DFT results

r2SCAN+rVV10 gives rhombohedral Bi₂SbTe₄ [R3̄m] a computed energy gap of 0.00 eV. optB86b-vdW predicts that trigonal AuInBiAs [P3̄m1] has a computed energy gap of 0.00 eV. HSEsol gives SnTa2MoSe3S3 [P63] a computed energy gap of 1.05 eV. DFT-HSE06 predicts that rhombohedral MgZnSiO₄ [R3] has a computed energy gap of 5.47 eV. DFT-r2SCAN gives tetragonal LiNbN₂ [I4̄2d] a computed energy gap of 2.12 eV. DFT-PBEsol predicts that orthorhombic Ag₃TeSe₂ [Imm2] has a computed energy gap of 0.00 eV. In experiments on BiCrO3 (monoclinic distorted perovskite, C2/c), the band gap is 1.4 eV (powder, soft X-ray emission and absorption). r2SCAN+U predicts that rhombohedral bismuth chromite [R3c] has a computed energy gap of 2.62 eV. DFT-r2SCAN predicts that Ca2CuN2 [I4/mmm] has a computed energy gap of 0.00 eV. Experimentally, AgAsS2 (C2/c) has a band gap of 1.95 eV (powder, diffuse reflectance absorption edge). DD-r2SCANH with spin-orbit coupling gives monoclinic AgAsS₂ [Cc] a computed energy gap of 0.96 eV. r2SCAN+rVV10 gives orthorhombic LiGeNbO₅ [Pnma] a computed energy gap of 4.11 eV. DFT-HSE06 gives BeGeP2 [I-42d] a computed energy gap of 1.62 eV. r2SCAN+rVV10 predicts that orthorhombic BaSrMgP₂ [Cmc2₁] has a computed energy gap of 1.42 eV. DFT-r2SCAN predicts that cubic Pd₆Ag₂P [Fm3̄m] has a computed energy gap of 0.00 eV. r2SCAN+U predicts that tetragonal Rb₂FeTiO₄ [I4̄] has a computed energy gap of 2.57 eV. HSE06+D3 gives cubic calcium hydride [Fm3̄m] a computed energy gap of 0.98 eV. DFT-HSE06 predicts that CuSbTeSe [P21/m] has a computed energy gap of 0.93 eV. r2SCAN+U predicts that orthorhombic Mg₂NiO₄ [Imma] has a computed energy gap of 0.76 eV. DFT-HSE06 gives LiZnGaGeP2S2 [P-4] a computed energy gap of 1.97 eV. DFT-r2SCAN gives rhombohedral NaCa₃Zr₄N₈ [R3̄m] a computed energy gap of 0.00 eV. r2SCAN+rVV10 predicts that chalcopyrite BeSiAs₂ [I4̄2d] has a computed energy gap of 1.27 eV. DD-r2SCANH with spin-orbit coupling predicts that tetragonal NaZnP [P4/nmm] has a computed energy gap of 1.90 eV. r2SCANh predicts that CsRb2Hf3Ge3TaO16 [Cm] has a computed energy gap of 5.37 eV. DFT-r2SCAN gives monoclinic CsNb₃Se₃ [P2₁/m] a computed energy gap of 0.00 eV. DFT-HSE06 predicts that HgCdP4 [Pc] has a computed energy gap of 2.05 eV.